Simulation summary

Task: estimate the LDA result for Hf2S3Se in Pm (-2.25% biaxial strain in the (100) plane).
Answer: mean atomic volume 20.5 Å^3/atom

Q: What does r2SCAN give for tetragonal Sc₃NiCu₂ in P4/mmm, No. 123?
A: The mean atomic volume is 16.5 Å^3/atom.

Task: estimate the PET-OMat-S (machine-learned potential) result for cubic SrLaIr₄ in F4̄3m, No. 216.
Answer: mean atomic volume 19.4 Å^3/atom

Task: estimate the optB86b-vdW result for trigonal Sr₃SSe₂ in P3̄m1, No. 164 (+0.5% uniaxial deformation along [11̄00]).
Answer: mean atomic volume 29.3 Å^3/atom

Task: estimate the PBEsol result for ScBiSbInO6 in R3 (at 2 GPa).
Answer: mean atomic volume 13.7 Å^3/atom

Task: estimate the optB88-vdW result for tetragonal Y₆AlSn in P4/mmm, No. 123.
Answer: mean atomic volume 27.2 Å^3/atom

Task: estimate the PBEsol result for rhombohedral Ge₃N₂ in R3̄m, No. 166.
Answer: mean atomic volume 12.4 Å^3/atom

Q: What does HSE06+D3 give for Pb2CdI6 in P-31m (at 6 GPa)?
A: The mean atomic volume is 33.1 Å^3/atom.

Q: What does PBEsol give for monoclinic InGaBAlP₄ in Pm, No. 6?
A: The mean atomic volume is 19.0 Å^3/atom.

Task: estimate the HSE06 result for monoclinic In₂GaAlP₃Sb in Cm, No. 8 (ε_biax = -1% in the (001) plane).
Answer: mean atomic volume 24.7 Å^3/atom

Task: estimate the r2SCAN result for PdCd2Au in Fmmm.
Answer: mean atomic volume 17.8 Å^3/atom

Task: estimate the PBEsol result for monoclinic Pb₂SiGe₂ in Cm, No. 8.
Answer: mean atomic volume 28.5 Å^3/atom

Task: estimate the r2SCAN+D3(BJ)-ATM result for rhombohedral MgCdZnTeO₆ in R3, No. 146.
Answer: mean atomic volume 11.2 Å^3/atom

Q: What does r2SCAN give for LiTaOsPb in F-43m?
A: The mean atomic volume is 16.4 Å^3/atom.

Task: estimate the rVV10 result for triclinic Al₄TeSe₃At₄ in P1, No. 1.
Answer: mean atomic volume 34.8 Å^3/atom

Task: estimate the r2SCAN-L result for ZnRuGa in Cmcm.
Answer: mean atomic volume 14.1 Å^3/atom

Q: What does vdW-DF2 give for orthorhombic HfTiVInC in Pmmm, No. 47?
A: The mean atomic volume is 16.6 Å^3/atom.

Task: estimate the r2SCAN result for rhombohedral Hg₂Zn₃S₂Te₃ in R3m, No. 160 (ε_biax = -0.5% in the (101̄0) plane).
Answer: mean atomic volume 27.3 Å^3/atom

Task: estimate the LDA result for trigonal YScInN₃ in P3m1, No. 156 (ε_biax = -1% in the (0001) plane).
Answer: mean atomic volume 12.2 Å^3/atom

Task: estimate the LDA result for orthorhombic Ca₂PdO₄ in Cmmm, No. 65.
Answer: mean atomic volume 13.7 Å^3/atom

Task: estimate the LDA result for tetragonal InGaAsSb in P4mm, No. 99 (ε_biax = -0.75% in the (001) plane).
Answer: mean atomic volume 24.5 Å^3/atom

Q: What does PBEsol give for orthorhombic KCN in Pmmn, No. 59?
A: The mean atomic volume is 22.2 Å^3/atom.

Task: estimate the HSEsol+SOC result for trigonal In₄N₃As in P3m1, No. 156.
Answer: mean atomic volume 17.6 Å^3/atom

Q: What does r2SCAN give for orthorhombic WPt₂ in Immm, No. 71?
A: The mean atomic volume is 15.2 Å^3/atom.

Q: What does HSE06 give for monoclinic Ge₄Si₃C in Pm, No. 6 (ε_biax = -2.4% in the (100) plane)?
A: The mean atomic volume is 17.9 Å^3/atom.

Task: estimate the PET-OMat-S (machine-learned potential) result for orthorhombic Mg₅SSe₄ in Immm, No. 71 (+2.4% uniaxial deformation along [010]).
Answer: mean atomic volume 20.5 Å^3/atom

As measured, unstrained PbTiO3 (P4mm) has a volume of 12.67 Å³/atom (158 K, diffraction).
Task: estimate the PBEsol result for tetragonal PbTiO₃ in P4mm, No. 99 (ε_biax = +1.5% in the (110) plane).
Answer: mean atomic volume 13.0 Å^3/atom

Task: estimate the PBEsol result for monoclinic In₄Sb₃P in Cm, No. 8 (+1% uniaxial deformation along [001]).
Answer: mean atomic volume 32.3 Å^3/atom

Task: estimate the HISS result for rhombohedral CaBi₂ZrO₆ in R3̄, No. 148.
Answer: mean atomic volume 15.3 Å^3/atom

Task: estimate the r2SCAN result for cubic Co₂FeAl in Fm3̄m, No. 225 (ε_biax = -1% in the (001) plane).
Answer: mean atomic volume 11.2 Å^3/atom

Task: estimate the SCAN+rVV10 result for rhombohedral MgCd₂ZnTe₄ in R3m, No. 160.
Answer: mean atomic volume 32.5 Å^3/atom

Q: What does PET-OMat-S (machine-learned potential) give for tetragonal YPt₂Pd in P4/mmm, No. 123?
A: The mean atomic volume is 17.5 Å^3/atom.